First-principles data

formula; symmetry; system; experiment; method; remark; result
thortveitite-type Sc2Ge2O7; -; +1.5% biaxial strain parallel to (100), zero out-of-plane strain; -; HSE06; without LO-TO splitting; ω_max(Γ) 1017 1/cm
Zr3Ti3CoSe2; P-62m; -; -; rev-vdW-DF2; -; density of states N(E) averaged over approximately E_F ± 0.2 eV 0.765 states/eV per atom
NaCdGaTe3; Cm; -; -; PBEsol; -; mean distance between the sodium site and the 4 closest atoms 3.024 angstrom
CaRu2SiGe; I4mm; fixed CaCo2SiGe cell; -; HISS; -; density of states N(E) averaged over approximately E_F ± 0.2 eV 0.320 states/eV per atom
InAl4P5; R3m; -; -; r²SCAN; -; harmonic mean of the directional hole effective masses 0.392 m_0
W5Mo4; I4/mmm; biaxially strained by -3% in the (100) plane; -; HSE06; -; "density of states N(E) averaged over approximately E_F ± 0.2 eV 0.390 states/eV per atom; energy difference ΔE with respect to the unstrained lattice 59.11 meV per atom; average in-plane stress (tensile positive) -20.57 GPa"
CaLa3Pd2Zn4; C2; -; -; PET-OMAD-S (machine-learned potential); -; "transverse elastic wave velocity in the polycrystal 1.696 km/s; Debye characteristic temperature from elastic data 203.0 K"
fluorite-type PtAl2; Fm-3m; +1.2% uniaxial strain along [111]; -; MS1; -; "density of states N(E) averaged over approximately E_F ± 0.2 eV 0.386 states/eV per atom; average Fermi velocity 10.13 10⁵ m/s; energy difference ΔE with respect to the unstrained lattice 1.164 meV per atom; axial stress under uniaxial loading (tensile positive) 1.757 GPa"
Si4C3Ge; Pmm2; +2% biaxial strain parallel to (001), zero out-of-plane strain; -; rev-vdW-DF2; -; "density of states N(E) averaged over approximately E_F ± 0.2 eV 0.107 states/eV per atom; average in-plane stress (tensile positive) 6.879 GPa"
Cs2LiScCl6; Fm-3m; -; -; HSE06; -; calculated minimum direct band gap 5.435 eV
Co3Ag2Cu3; P3m1; -; -; PBEsol; -; bulk modulus B 167 GPa
Al4LaY; F-43m; -; -; HSEsol; without LO-TO splitting; ω_max(Γ) 364 1/cm
Pd4Au3Al; I4/mmm; -; -; TM; -; V/N 15.4 Å³ per atom
CrVO4-type InPO4; -; -; volume = 11.75 Å³/atom (diffraction); PBEsol; -; V/N 12.7 Å³ per atom
FrRb2Ag3P2; R-3m; -; -; PET-MAD-S 1.6 (machine-learned potential); -; "elastic tensor component C44 11.55 GPa; Hill-averaged Poisson ratio 0.323; polycrystalline longitudinal elastic wave velocity v_l 2.611 km/s; transverse elastic wave velocity in the polycrystal 1.336 km/s; Debye characteristic temperature from elastic data 142.9 K"
YNi4Sn; Cmmm; -; -; HSE12; -; V/N 15.0 Å³ per atom
Ca4N2ClI; R-3m; -; -; r²SCAN; -; conduction-band effective mass 0.57 m_0
MgPd3Co2; P-3m1; -; -; PBEsol; -; E_form -0.07 eV atom⁻¹
Cs2RbRhCl6; Fm-3m; -; -; WC; -; V/N 30.6 Å³ per atom
KLiMgS2; I-4m2; -; -; PBEsol; -; static relative permittivity 11.2
Be2SeTe; I-42d; biaxially strained by +1.5% in the (100) plane; -; MACE-MPA-0+D3(BJ) (machine-learned potential); -; V/N 19.8 Å³ per atom
AlB2N3; I-4m2; biaxially strained by +2.25% in the (110) plane; -; PBEsol; -; V/N 7.5 Å³ per atom
In3AlO6; P-6m2; -; -; PBEsol; doubtful; harmonic mean of the directional hole effective masses 4.297 m_0
La6ZnGaIn4; I4/mmm; -; -; PBEsol; -; "polycrystalline longitudinal elastic wave velocity v_l 3.458 km/s; transverse elastic wave velocity in the polycrystal 1.800 km/s; Debye characteristic temperature from elastic data 197.3 K"